Calculated properties

According to DFT (r2SCAN), MnSiF6 (R-3) has a maximum on-site magnetic moment of 4.28 μ_B, a saturation magnetization of 0.00 T and a magnetic energy difference ΔE = E$_{other}$ − E$_{FM}$ (lowest-energy other order) of -1 meV per magnetic atom.

According to r2SCAN+U, Cs$_{2}$Co$_{2}$O$_{5}$ (R32) has a maximum on-site magnetic moment of 2.79 μ_B, a saturation magnetization of 0.00 T and a magnetic energy difference ΔE = E$_{other}$ − E$_{FM}$ (lowest-energy other order) of -447 meV per magnetic atom.

Experiment gives MnO2 (rutile, P42/mnm) an ordered moment of 2.34 μB (for Mn, neutron scattering). According to r2SCAN+U, MnO$_{2}$ (P2/m) has a maximum on-site magnetic moment of 2.71 μ_B, a saturation magnetization of 0.76 T and a magnetic energy difference ΔE = E$_{other}$ − E$_{FM}$ (lowest-energy other order) of -13 meV per magnetic atom.

At the DFT (r2SCAN) level, Ti4Nb9 (I4/m) (remark: the magnetic order is undecided) shows a maximum on-site magnetic moment of 0.43 μ_B, a saturation magnetization of 0.13 T, an abs((N_↑ − N_↓)/(N_↑ + N_↓)) at E$_{F}$ of 9 % and a magnetic energy difference ΔE = E$_{other}$ − E$_{FM}$ (lowest-energy other order) of -0.2 meV per magnetic atom.

At the r2SCAN+rVV10 level, Ca2VWO6 (P21/c) shows a maximum on-site magnetic moment of 1.77 μ_B, a saturation magnetization of 0.00 T and a magnetic energy difference ΔE = E$_{other}$ − E$_{FM}$ (lowest-energy other order) of -94 meV per magnetic atom.

According to DFT (r2SCAN), MnFeCoGe$_{2}$ (Pmma) has a maximum on-site magnetic moment of 3.50 μ_B, a saturation magnetization of 1.17 T, an abs((N_↑ − N_↓)/(N_↑ + N_↓)) at E$_{F}$ of 33 % and a magnetic energy difference ΔE = E$_{other}$ − E$_{FM}$ (lowest-energy other order) of 7 meV per magnetic atom.

According to DFT (r2SCAN), TlCuFe2S4 (#8) has a maximum on-site magnetic moment of 3.35 μ_B, a saturation magnetization of 0.00 T and a magnetic energy difference ΔE = E$_{other}$ − E$_{FM}$ (lowest-energy other order) of -432 meV per magnetic atom.

According to DFT (r2SCAN), KMnFeSe$_{3}$ (C222$_{1}$) has a maximum on-site magnetic moment of 3.78 μ_B, a saturation magnetization of 0.00 T and a magnetic energy difference ΔE = E$_{other}$ − E$_{FM}$ (lowest-energy other order) of -494 meV per magnetic atom.

According to DFT (r2SCAN), Cr$_{3}$GaN (P$\bar{4}$m2) has a maximum on-site magnetic moment of 2.43 μ_B, a saturation magnetization of 0.00 T, an abs((N_↑ − N_↓)/(N_↑ + N_↓)) at E$_{F}$ of 0.0 % and a magnetic energy difference ΔE = E$_{other}$ − E$_{FM}$ (lowest-energy other order) of -235 meV per magnetic atom.

At the DFT (r2SCAN) level, Rb$_{2}$MoF$_{5}$ (P4/mmm) shows a maximum on-site magnetic moment of 1.65 μ_B, a saturation magnetization of 0.00 T and a magnetic energy difference ΔE = E$_{other}$ − E$_{FM}$ (lowest-energy other order) of -51 meV per magnetic atom.

At the r2SCAN+D4 level, Ti$_{3}$Te$_{4}$ (P$\bar{3}$m1) shows a maximum on-site magnetic moment of 1.12 μ_B, a saturation magnetization of 0.00 T, an abs((N_↑ − N_↓)/(N_↑ + N_↓)) at E$_{F}$ of 0.0 % and a magnetic energy difference ΔE = E$_{other}$ − E$_{FM}$ (lowest-energy other order) of -1 meV per magnetic atom.

According to r2SCAN+U, Mn$_{2}$SbO$_{6}$ (P4$_{2}$/mnm) has a maximum on-site magnetic moment of 3.16 μ_B, a saturation magnetization of 0.86 T, an abs((N_↑ − N_↓)/(N_↑ + N_↓)) at E$_{F}$ of 100 % and a magnetic energy difference ΔE = E$_{other}$ − E$_{FM}$ (lowest-energy other order) of 21 meV per magnetic atom.

At the r2SCAN+U level, K$_{12}$Fe$_{24}$O$_{41}$ (Cm) (remark: the magnetic order is undecided) shows a maximum on-site magnetic moment of 4.02 μ_B, a saturation magnetization of 0.24 T and a magnetic energy difference ΔE = E$_{other}$ − E$_{FM}$ (lowest-energy other order) of -154 meV per magnetic atom.

According to DFT (r2SCAN), BaEu2HfO6 (C2/m) (remark: the magnetic order is undecided) has a maximum on-site magnetic moment of 5.97 μ_B, a saturation magnetization of 0.73 T and a magnetic energy difference ΔE = E$_{other}$ − E$_{FM}$ (lowest-energy other order) of 0.0 meV per magnetic atom.

According to r2SCAN+rVV10, Mn4Br5Cl5 (Cm) has a maximum on-site magnetic moment of 4.36 μ_B, a saturation magnetization of 0.60 T and a magnetic energy difference ΔE = E$_{other}$ − E$_{FM}$ (lowest-energy other order) of 5 meV per magnetic atom.

According to DFT (r2SCAN), Mn2CoNiGe2 (P-6m2) has a maximum on-site magnetic moment of 3.62 μ_B, a saturation magnetization of 0.00 T, an abs((N_↑ − N_↓)/(N_↑ + N_↓)) at E$_{F}$ of 0.0 % and a magnetic energy difference ΔE = E$_{other}$ − E$_{FM}$ (lowest-energy other order) of -26 meV per magnetic atom.

According to r2SCAN+U+rVV10, PbFeU$_{6}$O$_{16}$ (Immm) (remark: the magnetic order is undecided) has a maximum on-site magnetic moment of 3.62 μ_B, a saturation magnetization of 0.45 T, an abs((N_↑ − N_↓)/(N_↑ + N_↓)) at E$_{F}$ of 100 % and a magnetic energy difference ΔE = E$_{other}$ − E$_{FM}$ (lowest-energy other order) of 2 meV per magnetic atom.

According to DFT (r2SCAN), CuMnO$_{4}$ (C2/c) has a maximum on-site magnetic moment of 0.66 μ_B, a saturation magnetization of 0.00 T and an abs((N_↑ − N_↓)/(N_↑ + N_↓)) at E$_{F}$ of 11 %.

At the r2SCAN+rVV10 level, TlMn3AlO8 (Cm) shows a maximum on-site magnetic moment of 2.47 μ_B, a saturation magnetization of 0.00 T and a magnetic energy difference ΔE = E$_{other}$ − E$_{FM}$ (lowest-energy other order) of -22 meV per magnetic atom.

According to r2SCAN+U, Na$_{5}$Cu$_{2}$Ni$_{3}$O$_{10}$ (C2/m) (remark: the magnetic order is undecided) has a maximum on-site magnetic moment of 1.02 μ_B, a saturation magnetization of 0.00 T and a magnetic energy difference ΔE = E$_{other}$ − E$_{FM}$ (lowest-energy other order) of -5 meV per magnetic atom.

According to DFT (r2SCAN), Eu3NbO6 (P21/c) has a maximum on-site magnetic moment of 6.49 μ_B, a saturation magnetization of 1.63 T and a magnetic energy difference ΔE = E$_{other}$ − E$_{FM}$ (lowest-energy other order) of 5 meV per magnetic atom.

According to DFT (r2SCAN), TiCrBe$_{4}$ (P$\bar{3}$m1) has a maximum on-site magnetic moment of 2.75 μ_B, a saturation magnetization of 0.00 T, an abs((N_↑ − N_↓)/(N_↑ + N_↓)) at E$_{F}$ of 0.0 % and a magnetic energy difference ΔE = E$_{other}$ − E$_{FM}$ (lowest-energy other order) of -174 meV per magnetic atom.

At the r2SCAN+rVV10 level, Ni$_{3}$SiSe (P2$_{1}$/m) (remark: the magnetic order is undecided) shows a maximum on-site magnetic moment of 0.21 μ_B, a saturation magnetization of 0.08 T, an abs((N_↑ − N_↓)/(N_↑ + N_↓)) at E$_{F}$ of 27 % and a magnetic energy difference ΔE = E$_{other}$ − E$_{FM}$ (lowest-energy other order) of 0.0 meV per magnetic atom.

Experimentally, NiBr2 (R-3m) has an ordered moment of 2 μB (for Ni). According to DFT (PBE), NiBr$_{2}$ (R$\bar{3}$m) has a maximum on-site magnetic moment of 1.39 μ_B, a saturation magnetization of 0.00 T and a magnetic energy difference ΔE = E$_{other}$ − E$_{FM}$ (lowest-energy other order) of -2 meV per magnetic atom.

At the r2SCAN+rVV10 level, Ca4CoO5 (R-3m) shows a maximum on-site magnetic moment of 2.59 μ_B, a saturation magnetization of 0.00 T and a magnetic energy difference ΔE = E$_{other}$ − E$_{FM}$ (lowest-energy other order) of -15 meV per magnetic atom.

According to DFT (r2SCAN), kutnohorite CaMn(CO$_{3}$)$_{2}$ has a maximum on-site magnetic moment of 4.26 μ_B, a saturation magnetization of 0.00 T and a magnetic energy difference ΔE = E$_{other}$ − E$_{FM}$ (lowest-energy other order) of -4 meV per magnetic atom.

According to DFT (PBE), FeCoP (P-62m) has a maximum on-site magnetic moment of 1.84 μ_B, a saturation magnetization of 0.75 T, an abs((N_↑ − N_↓)/(N_↑ + N_↓)) at E$_{F}$ of 54 % and a magnetic energy difference ΔE = E$_{other}$ − E$_{FM}$ (lowest-energy other order) of 56 meV per magnetic atom.

According to DFT (r2SCAN), NbMn$_{6}$Ga$_{2}$Ge$_{4}$ (P6/mmm) has a maximum on-site magnetic moment of 2.47 μ_B, a saturation magnetization of 0.83 T, an abs((N_↑ − N_↓)/(N_↑ + N_↓)) at E$_{F}$ of 3 % and a magnetic energy difference ΔE = E$_{other}$ − E$_{FM}$ (lowest-energy other order) of 8 meV per magnetic atom.

At the DFT (r2SCAN) level, Na$_{4}$Mo$_{5}$O$_{16}$ (I4/mmm) (remark: the magnetic order is undecided) shows a maximum on-site magnetic moment of 0.20 μ_B, a saturation magnetization of 0.03 T and an abs((N_↑ − N_↓)/(N_↑ + N_↓)) at E$_{F}$ of 6 %.

According to r2SCAN+rVV10, SrCoOSe (P6$_{3}$mc) has a maximum on-site magnetic moment of 2.16 μ_B and a saturation magnetization of 0.00 T.

When Fe3Ge (Pm-3m) is measured, the ordered moment is 2.2 μB (for Fe, by magnetisation measurements) and the saturation moment per atom is 1.65 μB (cubic L1_2 (ε1), 0 K). According to DFT (PBE), Fe$_{3}$Ge (Pm$\bar{3}$m) has a maximum on-site magnetic moment of 2.20 μ_B, a saturation magnetization of 1.55 T, an abs((N_↑ − N_↓)/(N_↑ + N_↓)) at E$_{F}$ of 56 % and a magnetic energy difference ΔE = E$_{other}$ − E$_{FM}$ (lowest-energy other order) of 115 meV per magnetic atom.

According to r2SCAN+U, MnMoF$_{5}$ (C2/c) has a maximum on-site magnetic moment of 4.16 μ_B, a saturation magnetization of 0.00 T and a magnetic energy difference ΔE = E$_{other}$ − E$_{FM}$ (lowest-energy other order) of -5 meV per magnetic atom.